First-principles data

| Crystal | Symmetry | Case | measured | Method | Remark | Result |
|---|---|---|---|---|---|---|
| ZrSiO4 | I41/amd, #141 | - | a = 6.607, c = 6.009 Å (zircon, natural, slightly radiation-damaged, R200 size fraction, X-ray powder diffraction) | PBE | - | lattice parameter along the a axis 6.678 angstrom |
| cubic BaF2 | Fm-3m, #225 | - | a = 6.2 Å (fluorite type) | BEEF-vdW | - | lattice parameter along the a axis 6.312 angstrom |
| sphalerite ZnTe | - | - | band gap = 2.26 eV (cubic, 300 K) | HSE06 | - | theoretical direct gap E_g^dir 2.15 eV |
| Eu3In2P4 | Pnnm, #58 | - | volume = 25.59 Å³/atom (90 K, diffraction) | optB88-vdW | - | V/N 25.0 Å^3/atom |
| Ni3(BO3)2 kotoite | - | - | - | r2SCAN+U | in its own antiferromagnetic order | net magnetization 0.00 Bohr magnetons per atom |
| cubic CaZrO3 | Pm-3m | - | CaZrO3 (Pnma): formation enthalpy = -1766.9 kJ/mol (298 K) | BEEF-vdW | - | E_f -3.17 eV per atom |
| tetragonal BaWO4 | - | - | - | r2SCANh | the highest of several in any direction | LO(Γ) frequency 916 cm⁻¹ |
| monoclinic KYbW2O8 | - | - | - | r2SCAN+rVV10 | - | cohesion energy 6.28 eV per atom |
| B1 CsH | - | - | band gap = 4.4 eV (at zero pressure) | r2SCAN | - | theoretical direct gap E_g^dir 2.68 eV |
| EuF2 | Fm-3m | - | C44 = 29.91 GPa (single crystal) | HSEsol | - | c33 128 GPa; c44 32.4 GPa; c66 32.4 GPa |
| EuGa2Se4 | Fddd, #70 | on the r2SCAN+rVV10 structure | - | r2SCAN0 | - | theoretical direct gap E_g^dir 3.11 eV |
| Li2B4O7 | I41cd, #110 | - | a = 9.47, c = 10.26 Å (tetragonal) | SCAN | - | lattice parameter along the a axis 9.425 angstrom; length of lattice vector c 10.401 angstrom |